Calculated properties

formula	space group	case	observed	theory	remark	result
ZrCoGe₂	P4/nmm, no. 129	-	-	HSE	-	N(E) within ~0.2 eV of E_F 0.295 states/eV per atom
Ti₂Nb₂WRu₃	P4mm, no. 99	-	-	rMS-RPBEl	-	N(E) within ~0.2 eV of E_F 0.510 states/eV per atom
TiMnTe₄	P3̄m1, no. 164	-	-	rev-vdW-DF2+SOC	-	N(E) within ~0.2 eV of E_F 0.606 states/eV per atom; largest on-site spin moment 2.780 μ_B; highest atom-resolved orbital moment m_L in absolute value 0.074 μ_B
Mg2Ge	P-62m	-	-	TASK	-	N(E) within ~0.2 eV of E_F 0.089 states/eV per atom
Au₇Pt	I4/mmm, no. 139	-	-	GGA-PBEsol	-	N(E) within ~0.2 eV of E_F 0.316 states/eV per atom; G_VRH 30.55 GPa; Young's modulus (Voigt–Reuss–Hill average) 86.94 GPa; C11 212.8 GPa; C12 168.3 GPa; C13 178.8 GPa
Ta₃Cr₅	Cmmm, no. 65	+3% strain along [010], no Poisson relaxation	-	OFR2	-	N(E) within ~0.2 eV of E_F 0.726 states/eV per atom; strain energy E_s 12.33 meV atom⁻¹; uniaxial tensile stress (negative in compression) 9.476 GPa
Ti₅W₄Ir	P4/mmm, no. 123	-	-	r²SCAN	-	N(E) within ~0.2 eV of E_F 1.190 states/eV per atom; G_VRH 57.97 GPa; Young's modulus (Voigt–Reuss–Hill average) 159.3 GPa; C11 274.6 GPa; C12 193.9 GPa; C13 169.0 GPa
HfZrTi2V2Ru2	P-4m2	-	-	r²SCAN	not the ground state	N(E) within ~0.2 eV of E_F 0.637 states/eV per atom; degree of spin polarisation around E_F -64.88 %; largest on-site spin moment 2.328 μ_B
InAu₂Sb	P4/mmm, no. 123	+0.5% [100] uniaxial strain	-	DFT-LDA	-	N(E) within ~0.2 eV of E_F 0.382 states/eV per atom; average electron speed at the Fermi level 10.88 10⁵ m/s
KS	P63/mmc	started as NiAs type	-	optB88-vdW	-	N(E) within ~0.2 eV of E_F 1.192 states/eV per atom; average electron speed at the Fermi level 2.648 10⁵ m/s; relative energy vs. the P6̄2m polymorph 487.4 meV atom⁻¹
Nb₂Cr₃Fe	R3̄m, no. 166	-	-	r²SCAN	-	N(E) within ~0.2 eV of E_F 0.727 states/eV per atom; degree of spin polarisation around E_F 25.05 %; largest on-site spin moment 2.441 μ_B
RhCu5	R32	-	-	HSE	-	N(E) within ~0.2 eV of E_F 0.302 states/eV per atom
ZrMoCN	R3m	at 12 GPa	-	DFT-LDA	-	N(E) within ~0.2 eV of E_F 0.356 states/eV per atom; average electron speed at the Fermi level 5.197 10⁵ m/s
B2 CoFe	Pm-3m	-	ordered moment = 2.9 μB (for Fe); Fe0.5Co0.5 (alloy): magnetic anisotropy constant = -0.0068 MJ/m³ (293 K, K1; composition in %)	BEEF-vdW	-	N(E) within ~0.2 eV of E_F 0.786 states/eV per atom; average electron speed at the Fermi level 3.719 10⁵ m/s; degree of spin polarisation around E_F -62.27 %; largest on-site spin moment 2.796 μ_B; magnetocrystalline anisotropy energy (positive for an easy axis) 0.000 meV atom⁻¹; K_MCA (> 0 for an easy axis) 0.000 MJ/m³
TaSbRh6	P4/mmm	-3.6% uniaxial strain along [110]	-	WC	-	N(E) within ~0.2 eV of E_F 0.633 states/eV per atom
Ir₅Ni₃	I4̄m2, no. 119	-	-	r²SCAN	-	N(E) within ~0.2 eV of E_F 1.568 states/eV per atom
Zr₂SiC	P6₃/mmc, no. 194	(0001) plane strained biaxially by -0.5%	-	GGA-PBEsol	-	N(E) within ~0.2 eV of E_F 0.337 states/eV per atom; strain energy E_s 0.759 meV atom⁻¹; direction-averaged in-plane stress σ_ip (positive for tension) -1.460 GPa
Ta₃Ru₂CN₄	P3m1, no. 156	-	-	r²SCAN+SOC	-	N(E) within ~0.2 eV of E_F 0.650 states/eV per atom
SnC	P3m1, no. 156	-	-	r²SCAN	-	N(E) within ~0.2 eV of E_F 0.207 states/eV per atom
gamma′-Co₄N	-	(001) plane strained biaxially by +0.75%	Co4N (Pm-3m): ordered moment = 1.43 μB (film, for Co, 300 K, XMCD)	GGA-PBEsol	-	N(E) within ~0.2 eV of E_F 1.334 states/eV per atom; degree of spin polarisation around E_F -79.98 %; largest on-site spin moment 1.920 μ_B; strain energy E_s 1.501 meV atom⁻¹; direction-averaged in-plane stress σ_ip (positive for tension) 3.747 GPa
TiCoNi2Ge2	P4mm	-	-	HISS	-	N(E) within ~0.2 eV of E_F 0.290 states/eV per atom; degree of spin polarisation around E_F -30.44 %; largest on-site spin moment 2.451 μ_B
TiCoCu	Cmcm, no. 63	-	-	r²SCAN	-	N(E) within ~0.2 eV of E_F 0.390 states/eV per atom
MoAs₂	C2/m, no. 12	(010) plane strained biaxially by -1%	-	GGA-PBEsol	-	N(E) within ~0.2 eV of E_F 0.348 states/eV per atom; strain energy E_s 3.851 meV atom⁻¹; direction-averaged in-plane stress σ_ip (positive for tension) -3.675 GPa
YS₂	P4₂/mnm, no. 136	-	-	SCAN	-	N(E) within ~0.2 eV of E_F 1.239 states/eV per atom